First-principles data

crystal, symmetry, system, theory, remark, highest optical phonon frequency at Γ [cm^-1], experimental value
Pb3TiZr2O9, Cmmm, -, MACE-MPA-0 (machine-learned potential), without LO-TO splitting, 793, -
HfZrS2Se2, C2, -, PET-OMat-S (machine-learned potential), without LO-TO splitting, 372, -
1T-PtSe2, -, "biaxially strained by -3% in the (0001) plane, cell otherwise fixed", rev-vdW-DF2, without LO-TO splitting, 224, -
Mo3Al5, P4/mmm, -, MACE-MPA-0 (machine-learned potential), without LO-TO splitting, 312, -
W2IrNi, Pmmm, -, SevenNet-l3i5 (machine-learned potential), doubtful: it relaxed to a cell whose proportions differ from the given one's by over 8%; without LO-TO splitting, 212, -
CaCdF4, R-3m, fixed PbCdF4 cell, GGA-PBE, without LO-TO splitting, 277, -
BaHg2P2, P-3m1, -, GGA-PBEsol, without LO-TO splitting, 225, -
ScBiO4, I-4, -, GGA-PBEsol, without LO-TO splitting, 787, -
MoSSe, -, atomically thin sheet, PET-OMat-S (machine-learned potential), without LO-TO splitting, 432, -
rock salt ScS, Fm-3m, biaxially strained by -1% in the (001) plane, MACE-MPA-0 (machine-learned potential), without LO-TO splitting, 306, -
MoS2, -, "atomically thin sheet, strained -2.4% along both in-plane axes", non-SCC DFTB+LJ (tight binding), without LO-TO splitting, 745, -
3C-SiC, -, +1% strain applied along the [001] axis, GFN1-xTB (tight binding), without LO-TO splitting, 684, "unstrained SiC (3C (zinc blende), F-43m): highest zone-centre phonon 797.5 cm⁻¹ (292 K, FTIR reflectance)"
AgSe, F-43m, -, GGA-PBEsol, without LO-TO splitting, 164, -
NiSi2, Fm-3m, "biaxially strained by +3% in the (001) plane, cell otherwise fixed", LDA, without LO-TO splitting, 319, -
LiZnPS4, I-4, at 0.5 GPa, GGA-PBE, without LO-TO splitting, 531, -
beta-Sn, -, -, GGA-PBEsol, without LO-TO splitting, 133, "highest zone-centre phonon 132.5 cm⁻¹ (β-Sn, Γ5 mode, neutron scattering)"
InGaPSb, R3m, "biaxially strained by +1.5% in the (0001) plane, cell otherwise fixed", MACE-MPA-0 (machine-learned potential), without LO-TO splitting, 309, -
KBaI3, P4/mbm, -, PW91, without LO-TO splitting, 125, -
WMoS2Se2, P3m1, -, GFN1-xTB (tight binding), without LO-TO splitting, 419, -
CoRh, P-6m2, -, MACE-MPA-0 (machine-learned potential), without LO-TO splitting, 259, -
anti-CdI2-type Ti2O, -, biaxially strained by -1.5% in the (0001) plane, GFN1-xTB (tight binding), without LO-TO splitting, 347, -
Co2ZrSi2, I4/mmm, -, r²SCAN, without LO-TO splitting, 516, -
Si3CO8, C2, -, GGA-PBE, without LO-TO splitting, 1162, -
NaCuH2S2, Pccm, -, PET-OMat-S (machine-learned potential), without LO-TO splitting, 2489, -